First-principles data

At the DFT (r2SCAN) level, KCoS2 in I-4m2 shows a volume per atom of 21.7 Å³/atom.

According to r2SCAN+U, orthorhombic FeF$_{3}$ in #63 has a volume per atom of 13.6 Å³/atom. As measured, FeF3 (R-3c) has a volume of 12.98 Å³/atom (diffraction).

According to DFT (r2SCAN), monoclinic NaLaMg$_{4}$P$_{4}$ in #13 has a volume per atom of 22.3 Å³/atom.

According to DFT-PBE, NbRuAs in Pnma has a volume per atom of 15.5 Å³/atom.

At the HSEsol level, KPbBr3 in Cmcm shows a volume per atom of 33.2 Å³/atom.

According to DFT (r2SCAN), monoclinic Nd$_{2}$Si$_{2}$O$_{7}$ in #12 has a volume per atom of 14.2 Å³/atom. Experimentally, Nd2Si2O7 (P212121) has a volume of 13.84 Å³/atom (diffraction).

At the r2SCAN+rVV10 level, monoclinic SiCCl$_{2}$F$_{6}$ in #4 shows a volume per atom of 16.7 Å³/atom.

According to DFT (r2SCAN), tetragonal BaLa$_{2}$S$_{4}$ in #122 has a volume per atom of 25.7 Å³/atom.

According to r2SCAN+U, monoclinic KBaNiO$_{3}$ in #11 has a volume per atom of 18.0 Å³/atom.

At the DFT (r2SCAN) level, tetragonal CuAlBr$_{4}$ in #112 shows a volume per atom of 29.3 Å³/atom. Experimentally, CuAlBr4 (P-42c) has a volume of 29.04 Å³/atom (293 K, diffraction).

At the r2SCAN+U+rVV10 level, rhombohedral MnNbI$_{6}$ in #146 shows a volume per atom of 36.8 Å³/atom.

According to HSEsol, RbInSe2 in C2/c has a volume per atom of 32.9 Å³/atom. Experimentally, it has a volume of 32.77 Å³/atom (diffraction).

According to r2SCAN+rVV10, rhombohedral CsGa$_{27}$Ge$_{25}$Te$_{26}$ in #146 has a volume per atom of 31.2 Å³/atom.

According to DFT (r2SCAN), orthorhombic GaCr$_{3}$S$_{6}$ in #44 has a volume per atom of 18.6 Å³/atom.

At the DFT (r2SCAN) level, orthorhombic Ca$_{2}$Pd$_{2}$Cd in #71 shows a volume per atom of 22.6 Å³/atom.

At the DFT (r2SCAN) level, NbRuGe in Pnma (no spin) shows a volume per atom of 15.5 Å³/atom.

At the DFT-PBE level, tetragonal LaMgIr$_{2}$Si in #129 shows a volume per atom of 19.1 Å³/atom.

At the r2SCAN+U level, GaAl2CrO6 in Cmc21 shows a volume per atom of 9.6 Å³/atom.

At the DFT (r2SCAN) level, monoclinic Ca$_{2}$ScVO$_{6}$ in #14 shows a volume per atom of 11.4 Å³/atom.

According to r2SCAN+rVV10, monoclinic Cs$_{2}$BiSbSe$_{4}$ in #4 has a volume per atom of 35.8 Å³/atom.

At the r2SCAN+rVV10 level, NaTiBr4 in P21/c shows a volume per atom of 27.5 Å³/atom.

According to DFT (r2SCAN), hexagonal ZrCuAs in #194 has a volume per atom of 16.5 Å³/atom.

At the DFT (r2SCAN) level, hexagonal Hf$_{2}$TaB$_{4}$N in #194 shows a volume per atom of 10.0 Å³/atom.

At the DFT (r2SCAN) level, hexagonal Be$_{2}$AlB$_{2}$ in #194 shows a volume per atom of 9.0 Å³/atom.

According to r2SCAN+D4, monoclinic Ac$_{3}$Te$_{2}$I$_{5}$ in #11 has a volume per atom of 42.8 Å³/atom.

According to DFT-PBE, V5Ga2Ge in I4/mcm (no spin) has a volume per atom of 14.0 Å³/atom.

According to DFT-PBE, Cs2CeI6 in Fm-3m has a volume per atom of 50.8 Å³/atom.

At the r2SCAN+U level, monoclinic CoWF$_{6}$ in #5 shows a volume per atom of 12.7 Å³/atom.

According to r2SCAN+U, FeCrO2(OH)2 in Cc has a volume per atom of 8.1 Å³/atom.

At the DFT (r2SCAN) level, cubic K$_{3}$InBr$_{4}$ in #221 shows a volume per atom of 36.1 Å³/atom.

According to DFT (r2SCAN), rock salt CaSe has a volume per atom of 26.1 Å³/atom.

According to DFT (r2SCAN), monoclinic RbPbBiFe$_{2}$S$_{6}$ in #12 has a volume per atom of 24.1 Å³/atom.